Simulation summary

## orthorhombic ZnRh2V [Pmmm]
DFT-r2SCAN results
atomic volume: 13.4 Å³/atom

## hexagonal NaBrF2 [P63/mmc]
DFT-r2SCAN results
atomic volume: 18.1 Å³/atom

## hexagonal Al3CoSc8 [P63mc]
DFT-r2SCAN results
atomic volume: 20.7 Å³/atom

## CaPtSi [Pnma]
DFT-r2SCAN results
atomic volume: 18.6 Å³/atom

## orthorhombic IrLa3Te2 [Fddd]
r2SCAN+rVV10 results
atomic volume: 31.7 Å³/atom

## CsLiUS3 [Cmcm]
r2SCAN+rVV10 results
atomic volume: 26.9 Å³/atom

## LaY4Se5 [R-3m]
DFT-r2SCAN results
atomic volume: 24.8 Å³/atom

## Y2CoNiSn4 [Pm]
DFT-r2SCAN results
atomic volume: 22.0 Å³/atom

## orthorhombic HfGeSe4 [Cmc21]
r2SCAN+rVV10 results
atomic volume: 24.3 Å³/atom

## MgCrON [P4/mmm]
DFT-r2SCAN results
atomic volume: 9.2 Å³/atom

## orthorhombic AlScNiO4 [Imma]
r2SCAN+U results
atomic volume: 10.4 Å³/atom

## C12H24N3O12Tb [R3]
r2SCAN+rVV10 results
atomic volume: 8.4 Å³/atom

## tetragonal CuTlK2Cl5 [P4/mmm]
r2SCAN+rVV10 results
atomic volume: 26.4 Å³/atom

## cubic ZnRhCoZr [F-43m]
DFT-r2SCAN results
atomic volume: 14.7 Å³/atom

## Hf4In5Ga2 [P2/m]
DFT-r2SCAN results
atomic volume: 20.6 Å³/atom

## rhombohedral Sc3O3Se [R-3]
DFT-r2SCAN results
atomic volume: 14.9 Å³/atom

## CsSrSbSe4 [P21/m]
r2SCAN+rVV10 results
atomic volume: 34.6 Å³/atom

## tetragonal ScAgTl2F6 [I4/m]
DFT-r2SCAN results
atomic volume: 16.9 Å³/atom

## tetragonal Ga4InIr3La2 [P-4m2]
DFT-r2SCAN results
atomic volume: 19.8 Å³/atom

## trigonal ordered Rb1.5K0.5MnCl4 [P-3m1]
r2SCAN+U+rVV10 results
atomic volume: 32.1 Å³/atom

## rhombohedral Bi3CeTl4Se8 [R-3m]
r2SCAN+rVV10 results
atomic volume: 29.9 Å³/atom

## orthorhombic PdYb [Pnma]
DFT-r2SCAN results
atomic volume: 22.1 Å³/atom
expt.: PdYb (Pm-3m): volume = 20.35 Å³/atom (diffraction)

## K2NiCl4 [I4/mmm]
r2SCAN+U+rVV10 results
atomic volume: 25.0 Å³/atom

## tetragonal Sr8As5H [I-4]
r2SCAN+rVV10 results
atomic volume: 29.5 Å³/atom

## Tl3Dy2AcTe6 [C2/m]
r2SCAN+rVV10 results
atomic volume: 35.8 Å³/atom

## Zr8Co3Pd [C222]
DFT-r2SCAN results
atomic volume: 19.0 Å³/atom

## Pd6AgBi [P4/mmm]
DFT-r2SCAN results
atomic volume: 16.3 Å³/atom

## tetragonal CaSr2GeN [P4/mmm]
r2SCAN+rVV10 results
atomic volume: 25.3 Å³/atom

## hexagonal SnInZr4C2 [P-6m2]
DFT-r2SCAN results
atomic volume: 18.2 Å³/atom

## monoclinic PaCrMgO6 [C2]
DFT-r2SCAN results
atomic volume: 11.8 Å³/atom

## CaSc2Te4 [Imma]
r2SCAN+rVV10 results
atomic volume: 30.9 Å³/atom

## triclinic (NH4)2Co[B6O7(OH)6]2·4H2O [P-1]
r2SCAN+U+rVV10 results
atomic volume: 8.1 Å³/atom